How well do first-principles methods describe Bi3O4Cl (C2/c)?

### Band gap
| source | value | notes |
|---|---|---|
| PBE0 | 4.39 eV | calculated |
| optB86b-vdW | 2.27 eV | calculated |
| LC-ωPBE, on the r2SCAN structure | 8.45 eV | calculated |
| r2SCANh, on the r2SCAN structure | 3.64 eV | calculated |
| PBE | 2.45 eV | calculated |
| GW (G0W0@r2SCAN) | 4.01 eV | calculated |
| HSE06 | 3.61 eV | calculated |
| QSGW with the vertex, on the r2SCAN structure | 4.68 eV | calculated |
| revPBE | 2.63 eV | calculated |
| rVV10 | 0.73 eV | calculated |
| PBEsol | 2.23 eV | calculated |
| r2SCAN | 3.00 eV | calculated |
| revTPSS | 2.36 eV | calculated |
| LAK | 3.14 eV | calculated |
| measured | 2.79 eV | optical gap, powder, indirect |
| measured | 3.16 eV | powder, optical absorption edge |

### Volume
| source | value | notes |
|---|---|---|
| LDA | 16.58 Å³/atom | calculated |
| revTPSS | 18.72 Å³/atom | calculated |
| HSE06 | 19.37 Å³/atom | calculated |
| PBEsol | 18.38 Å³/atom | calculated |
| PBE | 19.9 Å³/atom | calculated |
| r2SCAN | 19.09 Å³/atom | calculated |
| r2SCAN+D3 | 18.62 Å³/atom | calculated |
| BLYP | 21.41 Å³/atom | calculated |
| B3LYP | 20.54 Å³/atom | calculated |
| PBE0 | 19.31 Å³/atom | calculated |
| BEEF-vdW | 20.34 Å³/atom | calculated |
| rVV10 | 18.09 Å³/atom | calculated |
| r2SCAN0 | 18.89 Å³/atom | calculated |
| SCAN | 18.77 Å³/atom | calculated |
| measured | 18.66 Å³/atom | 293 K, diffraction |